Calculated properties

2H-CSi (P6<sub>3</sub>mc, no. 186), under biaxial strain of +0.75% in the (0001) plane by GGA-PBEsol (remark: without LO-TO splitting) => highest optical phonon frequency at Γ 820 cm⁻¹ [observed: unstrained CSi (3-layer polytype, F-43m): highest zone-centre phonon = 795 cm⁻¹ (Raman)]
L10 NiFe (P4/mmm), started as Cmmm by GGA-PBE => magnetic moment per atom 1.58 μB per atom [observed: Fe0.5Ni0.5 (alloy, Fm-3m): saturation moment per atom = 1.69 μB (experimental value quoted from Swartzendruber et al.)]
BaCr<sub>2</sub>LaO<sub>6</sub> (Pmn2<sub>1</sub>, no. 31) by PBE+U => magnetic moment per atom 0.00 μB per atom
spinel In<sub>2</sub>O<sub>4</sub>Zn by DFT-LDA => enthalpy of formation -1.81 eV per atom
B<sub>2</sub>NP (P-3m1, no. 164) by vdW-DF-C09 => computed E<sub>gap</sub> 0.00 eV
HfSeTe (P3m1, no. 156) by optB88-vdW => N(E) within ~0.2 eV of E<sub>F</sub> 0.112 states/eV per atom
BaAu5 (P6/mmm), +1.5% uniaxial strain along [1-100] by GGA-PBEsol (remark: doubtful: the k-mesh, or the interpolation on it, may be too coarse) => N(E) within ~0.2 eV of E<sub>F</sub> 0.440 states/eV per atom
BaH<sub>6</sub>Hf (R-3m, no. 166), at 1.5 GPa by PET-OMAD-S (machine-learned potential) => V/N 8.7 A^3/atom
MnMoP<sub>2</sub> (P-3m1, no. 164) by r²SCAN => N(E) within ~0.2 eV of E<sub>F</sub> 0.455 states/eV per atom, average Fermi velocity 4.242 10⁵ m/s, DOS spin polarization near E<sub>F</sub> -1.28 %, largest atomic spin magnetic moment 2.264 μB
ordered Ta<sub>0.5</sub>Nb<sub>0.5</sub>P (Imm2, no. 44), [010] axis strained uniaxially by -1% by MACE-MPA-0 (machine-learned potential) => lowest zone-center optical phonon frequency (negative if imaginary) 122.2 cm⁻¹
corundum-type O<sub>3</sub>Ti<sub>2</sub> (R-3c, no. 167) by GGA-PBEsol => calculated density 4.679 g/cc, mean nearest-neighbour (NN) spacing 2.000 Å, lattice constant a 5.044 Å, unit-cell parameter c 13.89 Å, mean distance d<sub>avg</sub> of the 6 nearest atoms from the Ti site 2.029 Å [observed: density = 4.6 g/cm³ (hexagonal, theoretical density), a = 5.148, c = 13.636 Å (298 K)]
SnGe4SeTe4 (Cm), -2% biaxial strain in the (010) plane by r²SCAN => longest center-to-vertex distance in the Te coordination polyhedron 3.301 Å, out-of-plane strain ε<sub>⊥</sub> for the (010) orientation 0.896 %